compound; symmetry; case; functional; remark; result; measured
CoAuCuIn; F4̄3m, no. 216; (110) plane strained biaxially by -1.2%; DFT-LDA; -; "ρ 13.10 g/cm³; average nearest-neighbor distance 2.593 Å; minimum first-shell coordination distance d_min of In 2.591 Å; longest In bond length in the first coordination shell 2.639 Å"; -
Li₂NbBiO₆; R3, no. 146; (0001) plane strained biaxially by +3.6%; HSE06@PBE; -; computed band gap 2.54 eV; -
CdGa₂S₄; Fd3̄m, no. 227; same cell size and shape as CdAl₂S₄; GGA-PBEsol; -; "average nearest-neighbor distance 2.439 Å; average nearest-neighbor distance at the 6-coordinate Ga site 2.436 Å"; -
Hf2ZrNbS8; P-4m2; -; MACE-MPA-0 (machine-learned potential); without LO-TO splitting; highest Γ-point phonon frequency 321 1/cm; -
ordered Sn₀.₂₅Si₀.₇₅C; P4̄3m, no. 215; -1.6% [111] uniaxial strain; DFT-LDA; -; computed direct gap Eg,dir 1.749 eV; -
CdRh₂O₄; Fd3̄m, no. 227; -; r²SCAN; -; hole conductivity effective mass (directional harmonic mean) 2.636 m0; -
Na₄AuBiS₄; C2/m, no. 12; -3.6% strain along [010], no Poisson relaxation; GGA-PBEsol; -; "D(E) averaged from about 0.2 eV below to about 0.2 eV above EF 0.426 states/eV per atom; strain energy Es 8.468 meV atom⁻¹; uniaxial stress σ (positive in tension) -2.864 GPa"; -
W2Se3S; -; sheet, +1% biaxial strain in its plane; GGA-PBE; -; "hole conductivity effective mass (directional harmonic mean) 0.427 m0; strain energy Es 2.746 meV atom⁻¹; mean normal membrane stress (tension positive) 1.443 N/m"; -
Ni2SeS; P-6m2; -; GGA-PBE; -; V/N 14.5 Å³ per atom; -
Cu3In3Sn2; P4mm; -; PET-OMAD-S (machine-learned potential); -; V/N 19.5 Å³ per atom; -
BN; F-43m; +1.2% uniaxial strain along [110]; HSE; -; computed direct gap Eg,dir 10.34 eV; BN (hexagonal (h-BN), P63/mmc): smallest direct gap = 6.45 eV (film, doped, 300 K, photocurrent excitation spectroscopy)
ordered Ta₀.₅Nb₀.₅C; P6̄, no. 174; -; PET-MAD-S 1.6 (machine-learned potential); -; V/N 12.2 Å³ per atom; -
Fe₃Co₇; Amm2, no. 38; (001) plane strained biaxially by -1%; SevenNet-0 (machine-learned potential); -; V/N 10.8 Å³ per atom; -
defect chalcopyrite CdAl₂Te₄; -; (001) plane strained biaxially by +1.5%; HSE; -; computed band gap 2.51 eV; -
Ba2ZrS4; I4/mmm; -1% biaxial strain in the (001) plane; PET-OMAD-S (machine-learned potential); -; lowest zone-centre optic mode frequency (negative when imaginary) 56.08 1/cm; -
TaMoS₄; P6̄m2, no. 187; (0001) plane strained biaxially by -2%; PBE+D3(BJ); -; "a 3.162 Å; length of lattice vector c 12.06 Å; ρ 6.442 g/cm³; average nearest-neighbor distance 2.419 Å; minimum first-shell coordination distance d_min of Ta 2.437 Å; longest Ta bond length in the first coordination shell 2.437 Å"; -